Ge2SnTe4 in #12
functional: PET-MAD-S 1.6 (machine-learned potential)
average volume per atom: 30.6 Å^3/atom

scheelite lutetium orthovanadate, +0.8% equibiaxial strain in (001)
functional: PET-OMAD-S+D3(BJ) (machine-learned potential)
average volume per atom: 11.2 Å^3/atom
measured: unstrained LuVO4 (I41/amd): volume = 12.80 Å³/atom (298 K, diffraction)

La4CuAg2In in R-3m
functional: GGA-PBEsol
average volume per atom: 26.2 Å^3/atom

NbCo2Si in #225
functional: MACE-MPA-0 (machine-learned potential)
average volume per atom: 12.3 Å^3/atom

In2Ga3P4As in #8
functional: GFN1-xTB (tight binding)
average volume per atom: 23.8 Å^3/atom

Sn2Pb2GeSTe4 in #44, -0.5% equibiaxial strain in (001)
functional: r²SCAN
average volume per atom: 31.4 Å^3/atom

Li8SnGeO8 in #38
functional: rigid-ion Morse (force field)
average volume per atom: 10.2 Å^3/atom

YCoAl2 in Cmcm
functional: GGA-PBEsol
average volume per atom: 17.2 Å^3/atom